Computed values

B3LYP+SOC predicts that SrN6 (Fddd) has a V/N of 16 Å^3/atom.
optPBE-vdW predicts that trigonal MoTa2V3C3 (P3m1, no. 156) has a V/N of 12 Å^3/atom.
rVV10 gives ZrV2S3Se3 (P3m1) a V/N of 21 Å^3/atom.
HSE06 gives orthorhombic Sc3GeSe2 (Immm, no. 71) (-3% uniaxial strain along [100]) a V/N of 20 Å^3/atom.
r2SCAN gives LaPdBi2 (P4/nmm) a V/N of 28 Å^3/atom.
GFN1-xTB (tight binding) predicts that tetragonal ordered Si0.5Ge0.5 (P-4m2, no. 115) has a V/N of 23 Å^3/atom.
PET-OMAD-S (machine-learned potential) predicts that ZnHgTi2O6 (R3) (-1.2% uniaxial strain along [0001]) has a V/N of 11 Å^3/atom.
r2SCAN predicts that Sc4Ga2CN (P-3m1) has a V/N of 16 Å^3/atom.
r2SCAN predicts that orthorhombic Hf2Mo (Cmcm, no. 63) has a V/N of 20 Å^3/atom.
r²SCAN+SOC gives hexagonal HfAlB4 (P6/mmm, no. 191) (1 + 1 superlattice) a V/N of 9 Å^3/atom.
N12 predicts that chalcopyrite copper indium diselenide (+2.4% biaxial strain in the (110) plane) has a V/N of 25 Å^3/atom. Experiment gives unstrained CuInSe2 (I-42d) a volume of 24.24 Å³/atom (diffraction).
PET-OMat-S+D3(BJ) (machine-learned potential) gives rhombohedral In5PAs3Sb (R3m, no. 160) a V/N of 29 Å^3/atom.
HSE06+D3 predicts that rhombohedral LaH2Br (R-3m, no. 166) has a V/N of 19 Å^3/atom.
HSE06 predicts that Nb3Rh (Pm-3n) (+0.5% uniaxial strain along [110]) has a V/N of 17 Å^3/atom. Experiment gives unstrained Nb3Rh (Pm-3n) a volume of 16.73 Å³/atom (diffraction).
MACE-MPA-0 (machine-learned potential) predicts that tetragonal Yb2ScInO (P4/mmm, no. 123) has a V/N of 21 Å^3/atom.
LDA predicts that rhombohedral ordered ScSe0.5S0.5 (R3m, no. 160) has a V/N of 18 Å^3/atom.
LDA predicts that tetragonal thallium fluoride (P4/nmm, no. 129) (at 1 GPa) has a V/N of 18 Å^3/atom. When TlF (P4/nmm) at ambient pressure is measured, the volume is 21.91 Å³/atom (diffraction).
PBEsol predicts that hexagonal Ba3As2P (P-62m, no. 189) has a V/N of 34 Å^3/atom.
PBEsol gives RbAlGeBr6 (P312) a V/N of 34 Å^3/atom.
LDA gives La2N (P4/mmm) a V/N of 23 Å^3/atom.
PBEsol predicts that monoclinic lutetium niobate (P21/c, no. 14) has a V/N of 13 Å^3/atom.
PBEsol gives hexagonal RbTaSe2 (P-6m2, no. 187) a V/N of 23 Å^3/atom.
HSE06 gives tetragonal Y2AgAu3In2 (P-4m2, no. 115) a V/N of 21 Å^3/atom.
r²SCAN+SOC predicts that tetragonal Sc3Cu2Al (P4/mmm, no. 123) has a V/N of 18 Å^3/atom.
SevenNet-0 (machine-learned potential) predicts that rhombohedral MgYScHfO6 (R3, no. 146) has a V/N of 12 Å^3/atom.
PBEsol predicts that tetragonal Fe2CuAl3 (P4/mmm, no. 123) (+1.5% uniaxial strain along [110]) has a V/N of 12 Å^3/atom.
PET-OMAD-S (machine-learned potential) gives orthorhombic Sc2InN3 (Immm, no. 71) (+2% uniaxial strain along [100]) a V/N of 12 Å^3/atom.
LDA predicts that monoclinic Cd2Sn2As2BiSb (C2, no. 5) (+2.4% uniaxial strain along [100]) has a V/N of 31 Å^3/atom.
HSE06 predicts that RbKSb2S4 (C2) (+0.8% biaxial strain in the (001) plane) has a V/N of 33 Å^3/atom.
optB88-vdW gives trigonal Sr3AsP (P3m1, no. 156) (remark: doubtful: it relaxed to a cell whose proportions differ from the given one's by over 8%) a V/N of 33 Å^3/atom.
HSE12s predicts that L21 NbRu2Ga has a V/N of 14 Å^3/atom.
HSEsol predicts that hexagonal MgZr4InC2 (P-6m2, no. 187) has a V/N of 18 Å^3/atom.